Simulation summary

Formula, Space group, Case, measured, Theory, Remark, Formation energy from the elements [eV/atom]
tetragonal HfN8Si5, I-4, -, -, PBE, doubtful: it includes the strain energy of another functional's geometry, -0.88
Ga3In3S2Se4, -, 2D form, -, PBEsol, -, -0.53
trigonal P4Ta2VW, P3m1, -, -, PBE, doubtful: it includes the strain energy of another functional's geometry, -0.82
trigonal Cd2Fe2O9Ta2, P-3c1, -, -, PBE+U, -, -2.33
trigonal MoN3Ti2, P-3m1, -, -, r²SCAN, doubtful: it includes the strain energy of another functional's geometry, -1.40
tetragonal Al4BaSi3, P4/mmm, -, -, PBEsol, doubtful: it includes the strain energy of another functional's geometry, -0.12
tetragonal CuMo2Ru, P4mm, -, -, PET-OMat-S (machine-learned potential), -, 0.22
cubic YZr3, Pm-3m, -, -, revPBE, -, 0.13
CsCoCrF6, C2/m, -, -, PBE+U, -, -2.89
hexagonal Ge3N8Sn3, P-6, -, -, rSCAN, doubtful: it includes the strain energy of another functional's geometry, 0.06
Mn2Ti Laves phase, -, -, "formation enthalpy = -87 kJ/mol (give or take 0.023, at 298 K, by drop calorimetry)", MACE-MPA-0 (machine-learned potential), -, -0.34
trigonal C3Ge9Sn4, P3m1, -, -, PBEsol, -, 0.49
monoclinic Al3Ga3N8Y2, Pm, -, -, SCAN, doubtful: it includes the strain energy of another functional's geometry, -1.14
monoclinic Al4As3Sb, Cm, -, -, SevenNet-l3i5+D3(BJ) (machine-learned potential), -, -0.32
trigonal As2GaIn, P3m1, -, -, PET-OMat-S (machine-learned potential), -, -0.25
tetragonal Au2CaO4, I41/a, -, -, PW91, -, -1.19
trigonal Cl6SnZr, P-31m, -, -, LDA, doubtful: it includes the strain energy of another functional's geometry, -1.64
CoP, P63/mmc, -, CoP (Pnma): formation enthalpy = -34 kcal/mol (298 K), LDA, -, -0.68
hexagonal Co3Ge2SiTi3, P-62m, -, -, revPBE, -, -0.64
orthorhombic MoSi2V, Pmmm, -, -, SCAN, -, -0.18
hexagonal GeO4Si, P-6m2, -, -, RPBE, doubtful: it includes the strain energy of another functional's geometry, -1.88
tetragonal Co3Fe5Mn2, P4/mmm, -, -, PBEsol, -, 0.04
tetragonal Hg4SeTe3, I-42m, -, -, r²SCAN, -, -0.20
rhombohedral AlAs2In4Sb3, R3m, -, -, LDA, -, -0.14
monoclinic GeKMnO4, P21, -, -, PBE+U, -, -2.02
antiperovskite CGaMn3, -, -, -, r²SCAN, doubtful, -0.19
cubic Ge7Sn, P-43m, -, -, PBE+D2, doubtful: it includes the strain energy of another functional's geometry, 0.03
hexagonal BiFe3GaMn3, P-6m2, -, -, PET-OMat-S (machine-learned potential), -, 0.21
tetragonal strontium tin oxide, I4/mcm, -, -, PBE, -, -2.19
BiSb3Se3Te3, -, 2D form, -, r²SCAN, -, -0.21
rhombohedral ReSSe, R3m, -, -, PBE, doubtful: it includes the strain energy of another functional's geometry, -0.17
CoGa2O4, Fd-3m, -, -, PBE+U, -, -2.02